* AuCoO2 in R-3m: r2SCAN+rVV10 mean atomic volume 10.8 Å³/atom
* CdHg2Te3 in I-4m2: DFT-PBEsol mean atomic volume 34.4 Å³/atom
* SnLuSbTe$_4$ in R3m, No. 160: rVV10 mean atomic volume 33.7 Å³/atom
* SnO2 in C2/m: AM05 mean atomic volume 14.7 Å³/atom; vs experiment: SnO2 (P42/mnm): volume 11.92 Å³/atom (diffraction)
* GaTi in P4/mmm, No. 123: DFT-r2SCAN mean atomic volume 17.0 Å³/atom
* Hf2GaC in R-3m: SevenNet-l3i5 (machine-learned potential) mean atomic volume 16.5 Å³/atom
* Rh$_5$Ti in Cmmm, No. 65: DFT-HSE06 mean atomic volume 13.7 Å³/atom
* 2-MnP4 in P-1, +2% biaxial strain in the (010) plane: DFT-PBEsol mean atomic volume 14.6 Å³/atom; vs experiment: unstrained MnP4 (P-1): volume 14.61 Å³/atom (diffraction)
* BiInS3 in P21/m, -1.6% biaxial strain in the (010) plane: DFT-PBEsol mean atomic volume 24.3 Å³/atom
* Ni$_4$RuTa in F$\bar{4}$3m, No. 216: MACE-MPA-0 (machine-learned potential) mean atomic volume 12.3 Å³/atom
* HfLaSrBaO$_6$ in Cm, No. 8: DFT-r2SCAN mean atomic volume 16.2 Å³/atom
* RbNa2TaSe4 in I-42m, at 8 GPa: PET-OMat-S (machine-learned potential) mean atomic volume 25.3 Å³/atom
* Pd$_2$Mn$_3$ in P4/mmm, No. 123: PET-OMat-S (machine-learned potential) (remark: not the ground state) mean atomic volume 14.7 Å³/atom
* GaPtTa in P6$_3$/mmc, No. 194: optB88-vdW mean atomic volume 16.0 Å³/atom
* PtBaH2 in R-3m, No. 166: DFT-HSE06 mean atomic volume 19.4 Å³/atom
* NaAgYInI6 in R3, +1% biaxial strain in the (0001) plane: DFT-r2SCAN mean atomic volume 40.3 Å³/atom
* AuAg2Sn in C2/m: PET-OMAD-S (machine-learned potential) mean atomic volume 18.3 Å³/atom
* CuAuBaGe$_2$ in I$\bar{4}$m2, No. 119: DFT-r2SCAN mean atomic volume 21.5 Å³/atom
* Ga$_4$CdP$_4$Se in R3m, No. 160, -0.5% [0001] uniaxial strain: MACE-MPA-0 (machine-learned potential) mean atomic volume 22.3 Å³/atom
* MoZrSi in P$\bar{6}$2m, No. 189: DFT-r2SCAN mean atomic volume 16.8 Å³/atom
* Sn$_2$In$_7$ in P$\bar{3}$1m, No. 162, (11$\bar{2}$0)-plane biaxial strain: +0.8%: DFT-r2SCAN mean atomic volume 26.8 Å³/atom
* CsScCdBr6 in P312: PET-MAD-S 1.6 (machine-learned potential) mean atomic volume 38.7 Å³/atom
* Cu$_2$ScMg in P6$_3$/mmc, No. 194: SG4 mean atomic volume 16.4 Å³/atom
* SrBaS$_2$O$_8$ in R$\bar{3}$, No. 148: MS-PBEl mean atomic volume 15.4 Å³/atom
* EuSnSeTe in R-3m: DFT-PBEsol mean atomic volume 29.6 Å³/atom
* Zr3Ti3Mn2CoPd3 in Cmm2: DFT-PBEsol (remark: doubtful: it relaxed to a cell whose proportions differ from the given one's by over 8%) mean atomic volume 15.2 Å³/atom
* MgCa$_4$Te$_3$S$_2$ in Imm2, No. 44: DFT-r2SCAN mean atomic volume 27.7 Å³/atom
* Ag$_7$Pd in Fm$\bar{3}$m, No. 225: optB86b-vdW mean atomic volume 16.8 Å³/atom
* Al$_5$PBi$_2$Sb$_2$ in R3m, No. 160: DFT-r2SCAN mean atomic volume 28.6 Å³/atom
* CaZnP in C2/m, +2% uniaxial strain along [010]: DFT-r2SCAN mean atomic volume 21.3 Å³/atom
* bismuth antimonate (BiSbO$_4$) in I4$_1$/a, No. 88: r2SCAN+D3(BJ) mean atomic volume 13.5 Å³/atom; vs experiment: BiSbO4 (C2/c): volume 12.86 Å³/atom (293 K, diffraction)
* V3Pd in Cmmm: DFT-r2SCAN mean atomic volume 13.6 Å³/atom; vs experiment: V3Pd (Pm-3n): volume 14.07 Å³/atom (diffraction)